{"compound": "HgPb3Se2Te2", "space_group": "No. 160", "method": "DFT-HSE06", "computed Eg (direct) [eV]": 1.319}
{"compound": "Br", "space_group": "No. 64", "method": "HSE06+D3", "computed Eg (direct) [eV]": 2.946}
{"compound": "LiCaCl3", "space_group": "No. 36", "system": "+1.12% shear strain between [001] and [010]", "method": "DD-PBE0", "computed Eg (direct) [eV]": 8.269}
{"compound": "Sr6Ca6SnSi5", "space_group": "P-6", "system": "+0.75% biaxial strain in the (0001) plane", "method": "DFT-HSE06", "computed Eg (direct) [eV]": 0.346}
{"compound": "C2H8ClNOSi", "space_group": "P-1", "method": "HSE06+D3(BJ)", "computed Eg (direct) [eV]": 6.760}
{"compound": "AgAlSe2", "space_group": "No. 33", "system": "on the lattice of AgAlS2", "method": "DFT-HSE06", "remark": "doubtful: a control may not isolate what it is meant to, or may not be quite as described", "computed Eg (direct) [eV]": 2.978, "hole effective mass mh* harmonically averaged over directions [m_0]": 0.868, "lab value": "unstrained AgAlSe2 (I-42d): band gap = 2.55 eV"}
{"compound": "Al4CN2S", "space_group": "No. 121", "method": "DFT-HSE06", "computed Eg (direct) [eV]": 1.924, "VRH shear modulus G [GPa]": 98.27, "modulus of elasticity (Hill average) [GPa]": 244.9, "single-crystal elastic constant C11 [GPa]": 249.2, "single-crystal elastic constant C12 [GPa]": 116.9, "single-crystal elastic constant C13 [GPa]": 122.9}
{"compound": "MgZn7O8", "space_group": "P3m1", "method": "DFT-HSE06", "computed Eg (direct) [eV]": 2.787}